DFT results

PdNi5 [P-62m], on the lattice of MnNi5 | GGA-PBEsol | density of states within about 0.2 eV of the Fermi level: 1.859 states/eV per atom | spin polarisation near the Fermi level: -83.31 % | shear modulus (Hill average): 89.56 GPa | Young's modulus (Hill average): 242.8 GPa | elastic constant C11: 416.3 GPa | elastic constant C12: 224.0 GPa
NbGe2 [I4/mmm, no. 139], +1.5% biaxial strain in (001), no Poisson relaxation | HSE | theoretical band gap: 0.00 eV [measured: unstrained NbGe2 (phase not stated): band gap = 0 eV (metallic, no gap)]
LuZrFeGe2 [C2/m, no. 12] | r²SCAN | formation energy: -0.60 eV/atom
C12H4Sb2Se2 [P-1] | r²SCAN+D3(BJ) | volume: 13.8 Å³/atom
Pb2P2O7 [C2/m] | mTASK | hole mass (harmonic mean over directions): 0.806 m_e | median energy of the optical transitions: 10.87 eV
BaSrAgBi [F-43m, no. 216], (111) in-plane biaxial strain of -2% | r²SCAN0 | volume: 34.1 Å³/atom
MnFeRhGe [F-43m] | mBEEF | volume: 12.5 Å³/atom
Pb2Mg2SSe3 [P4mm, no. 99] | M06-SX | theoretical band gap: 1.70 eV
Zn5HgSiO8 [Immm] | WC (remark: doubtful: it includes the strain energy of another functional's geometry) | formation energy: -1.41 eV/atom
Ca3SiO [Imma, no. 74] | HSE | theoretical band gap: 0.62 eV [measured: band gap = 0.87 eV (powder, diffuse reflectance)]
CsInCl3 [R-3, no. 148] | SevenNet-l3i5 (machine-learned potential) | volume: 34.8 Å³/atom
C24H16 [P2_1, no. 4], at 4 gigapascals | DFT-LDA | electron effective mass: 1.68 m_e
PtCu5Co4 [P3m1] | EAM (force field) | bulk modulus: 149 GPa
Ca2GaTe4 [P2_1/m, no. 11] | GGA-PBEsol | volume: 29.3 Å³/atom
Al3Sc2In2N7 [I4/mmm, no. 139] | PET-OMat-S (machine-learned potential) | elastic constant C44: 143.5 GPa | Poisson's ratio (Hill average): 0.223 | longitudinal speed of sound in a polycrystal: 8.033 km/s | transverse speed of sound in a polycrystal: 4.795 km/s | elastic Debye temperature: 713.9 K
AgNCO [P21/m], at 3 GPa | HSE06+D3 | electron effective mass: 1.66 m_e